* Y6Al5InO18 (space group Cm): MACE-MPA-0 (machine-learned potential) highest Γ-point phonon frequency of the simulation cell 783.0 cm-1, E_mix (ref. YInO3 and YAlO3, both P63cm) -0.603 meV per atom
* Co7In (space group Fm-3m): HSE06 (remark: doubtful: the cell isn't fully relaxed; without LO-TO splitting) highest-frequency Γ mode without LO–TO splitting 312 cm-1
* AlCd2 (space group P-62m): HSE06 calculated band gap 0.00 eV
* BaBiO6Ta (space group P312): r2SCAN (remark: without LO-TO splitting) highest-frequency Γ mode without LO–TO splitting 709 cm-1
* ordered Al0.5Sc0.5N (space group C2/m): HSE06 calculated direct gap Eg,dir 2.378 eV
* Ca2Co3FeP2Si2 (space group C2), +1.2% biaxial strain in the (001) plane: PET-MAD-S 1.6 (machine-learned potential) mean atomic volume 14.4 Å^3/atom
* 4H-CSi (space group P6_3mc), -0.5% biaxial strain in the (11-20) plane: r2SCAN mean atomic volume 10.2 Å^3/atom [measured: unstrained CSi (R3m): volume 10.35 Å³/atom (diffraction)]
* Co4FeNi3 (space group Im-3m): HSE06 formation energy from the elements -0.11 eV atom⁻¹
* MgO4PtZn (space group Imma): TPSSh calculated band gap 2.07 eV
* C2HfTi2 (space group R-3m): PBEsol+DMFT largest long-lived d-shell local moment in the paramagnetic state 0.110 Bohr magnetons, largest instantaneous d-electron local moment 1.533 Bohr magnetons, quasiparticle mass renormalisation 1.106
* In2PdRh (space group Fm-3m): LDA bulk elastic modulus 172 GPa
* CaPt2ScTa (space group I-4m2): r2SCAN bulk resistivity at room temperature 31.6 μΩ·cm
* Co5Rh (space group P4/mmm): TM magnetic moment 1.59 Bohr magnetons per atom
* MgN4NiTh2 (space group Pmm2), +1.5% shear strain between [001] and [100]: HSE06 (remark: doubtful) calculated band gap 0.85 eV
* Al2La2S3Se (space group Pm): r2SCAN mean atomic volume 22.4 Å^3/atom
* CdMg2SeTe2 (space group I-4m2): PET-OMAD-S (machine-learned potential) formation energy from the elements -0.79 eV atom⁻¹
* BaMgAl (space group I4/mmm), +1% uniaxial strain along [110]: TM average DOS within approximately ±0.2 eV of the Fermi level 0.685 states/eV per atom, E_strained − E_unstrained 0.503 meV per atom, applied uniaxial stress (σ > 0 for tension) 0.496 GPa
* Al4N3P (space group P-43m): PET-MAD-S 1.6 (machine-learned potential) lowest zone-center optical phonon frequency (negative if imaginary) 269.1 cm-1, direction-averaged lattice contribution to the thermal conductivity at room temperature 90.94 W/m-K, directionally averaged lattice thermal conductivity at room temperature without isotope scattering 90.97 W/m-K
* BaHfBi2 (space group R-3m), -1% biaxial strain in the (0001) plane: r2SCAN lattice constant a 4.412 Å, unit cell dimension c 24.11 Å, mass per unit volume 8.992 g/cm³, avg. NN distance rNN 3.140 Å, shortest center-to-vertex distance in the Ba coordination polyhedron 3.495 Å, distance from Ba to its farthest first-shell neighbor 3.495 Å
* Ca4GeMn4Sn3 (space group I4mm), on the lattice of Sr4Mn4Sn3Ge: HSE06 average DOS within approximately ±0.4 eV of the Fermi level 0.284 states/eV per atom, spin polarization ratio near the Fermi energy -31.12 %, largest atomic spin magnetic moment 4.599 Bohr magnetons
* CaS2Se2Zn3 (space group R3m): PBEsol (remark: without LO-TO splitting) highest-frequency Γ mode without LO–TO splitting 331 cm-1
* Al2IrPt (space group Cmme): LDA calculated band gap 0.00 eV
* CrH5K2 (space group P4/mmm): optB86b-vdW largest atomic spin magnetic moment 2.988 Bohr magnetons
* C2H3AgClN (space group P2_1/m): GW (G0W0@r2SCAN) calculated band gap 5.68 eV
* C4CuN3 (space group Ima2), on the lattice of AgC4N3: r2SCAN+rVV10 calculated direct gap Eg,dir 3.122 eV
* CuHgGaTe3 (space group Cm): PBEsol calculated band gap 0.00 eV
* TiAu3 (space group P4/mmm): PBEsol mean atomic volume 16.6 Å^3/atom
* Cu3In2Sc2 (space group R-3m): N12 calculated band gap 0.00 eV
* Tl3In2Cl2Br3 (space group Cm), +2.4% biaxial strain in the (001) plane, other dimensions held: r2SCAN lowest zone-center optical phonon frequency (negative if imaginary) 18.84 cm-1
* CaIn5Li (space group P4/mmm): PET-MAD-S 1.6 (machine-learned potential) formation energy from the elements -0.30 eV atom⁻¹
* LiGeNO (space group R3m): PBEsol formation energy from the elements -1.22 eV atom⁻¹
* AsGaInSb (space group P3m1): r2SCAN mass per unit volume 5.493 g/cm³, avg. NN distance rNN 2.602 Å, lattice constant a 4.312 Å, unit cell dimension c 21.47 Å, average nearest-neighbor distance at the 4-coordinate Sb site 2.729 Å